Computed values

With AM05, we obtain for ordered CdS0.5Se0.5 [P4/mmm] (remark: doubtful) a DOS near E_F (about ±0.2 eV) of 0.104 states/eV per atom.
With DFT (PBEsol), we obtain for fcc Ti (-3% (110) biaxial strain) a DOS near E_F (about ±0.2 eV) of 1.589 states/eV per atom, an average Fermi velocity of 3.674 10⁵ m/s, an E_strained − E_unstrained of 17.78 meV/atom and an average in-plane stress (tensile positive) of -5.420 GPa.
With DFT (PBE), we obtain for ScInN2 [P4/mmm] (at 6 GPa) a frequency of the lowest Γ-point optical mode (negative values denote imaginary frequencies) of 152.9 cm⁻¹.
With HSE06@PBE, we obtain for Ge2N2O [Cmc21] (+3% uniaxial strain along [010]) a computed min. direct gap of 4.156 eV.
Calculations on Li3PO4 [I4/mmm] with SevenNet-0 (machine-learned potential) yield a cell volume per atom of 8.1 Å^3/atom. As measured, Li3PO4 (Pnma) has a volume of 9.85 Å³/atom (diffraction).
Calculations on ordered Cd0.5Hg0.5S [P-4m2] with DFT (PBE) yield an enthalpy of formation of -0.38 eV per atom.
Calculations on zinc-blende GaP [F-43m] with GW (G0W0 from PBE) yield a computed min. direct gap of 2.446 eV. Experimentally, it has a smallest direct gap of 2.9 eV (300 K).
With MEAM (force field), we obtain for hcp Rh (uniaxial strain ∥ [0001]: -1%) an E_strained − E_unstrained of 2.040 meV/atom and a longitudinal stress in uniaxial tension (+) or compression (−) of -4.832 GPa.
With DFT (PBEsol), we obtain for Pb4SnSe5 [I4/mmm] (-1.2% biaxial strain in the (001) plane) a cell volume per atom of 27.4 Å^3/atom.
Calculations on Cu2PbGeO4 [P-3m1] with DFT (PBE) yield a lattice parameter along the a axis of 3.462 Å, a c lattice constant of 11.80 Å, a density of 6.382 g cm⁻³ and a mean nearest-neighbour (NN) spacing of 1.934 Å.
With DFT (PBEsol), we obtain for spinel ZnCr2Se4 a maximum site-projected spin moment of 2.788 Bohr magnetons. Measurements on it find an ordered moment of 3 μB (for Cr, 4.2 K).
With DFT (PBEsol), we obtain for kappa-Fe3AlC [Pm-3m] (uniaxial ε_[001] = +1.5%, ε_⊥ = 0) a total magnetic moment per atom of 0.60 μB/atom.
With DFT (PBE), we obtain for a sheet of WMoO6 (-0.8% biaxial strain in its plane) an E_strained − E_unstrained of 1.811 meV/atom and a mean in-plane 2D stress (positive = tensile) of -1.663 N/m.
With DFT (r2SCAN), we obtain for Hf3Nb2N5 [R-3m] (at 3 GPa) a cell volume per atom of 11.1 Å^3/atom.
Calculations on KFeCrF6 [Imma] with DFT (r2SCAN) yield a maximum site-projected spin moment of 3.730 Bohr magnetons.
Calculations on In4GaSbAs4 [I4mm] with DFT (LDA) (remark: doubtful: it relaxed to a cell whose proportions differ from the given one's by over 8%) yield an enthalpy of formation of -0.02 eV per atom.
With SevenNet-l3i5 (machine-learned potential), we obtain for orthorhombic perovskite BaTiO3 (-2.4% (100) biaxial strain) a cell volume per atom of 13.2 Å^3/atom. Measurements on unstrained BaTiO3 (Amm2) find a volume of 12.87 Å³/atom (diffraction).
With revPBE, we obtain for Fe2Ni intermetallic [P-3m1] (-0.75% (10-10) biaxial strain) a DOS near E_F (about ±0.2 eV) of 1.214 states/eV per atom, an average Fermi velocity of 2.707 10⁵ m/s, an electron spin polarization in an energy window around E_F of -48.91 % and a maximum site-projected spin moment of 2.459 Bohr magnetons.
With HSE06@PBE, we obtain for anatase-type ZrO2 a computed min. direct gap of 6.170 eV. In the lab, ZrO2 (monoclinic, P21/c) shows a smallest direct gap of 5.3 eV (electron energy loss spectroscopy).
Calculations on Zn6S2Se3Te [Cm] with HSE06@PBE yield a computed min. direct gap of 2.073 eV.
Calculations on Mg5Zn3O8 [R3m] with MACE-MPA-0 (machine-learned potential) yield an enthalpy of formation of -2.26 eV per atom.
With DFT (PBE), we obtain for Ba2SnS4 [Ama2] a CBM effective mass of 0.50 mₑ.
With MACE-MPA-0 (machine-learned potential), we obtain for MnHgTe2 (manganese mercury telluride) [P-4m2] (remark: not the ground state) an enthalpy of formation of -0.18 eV per atom.
With MACE-MPA-0 (machine-learned potential), we obtain for HfCo4Al8 intermetallic [I4/mmm] a cell volume per atom of 13.8 Å^3/atom.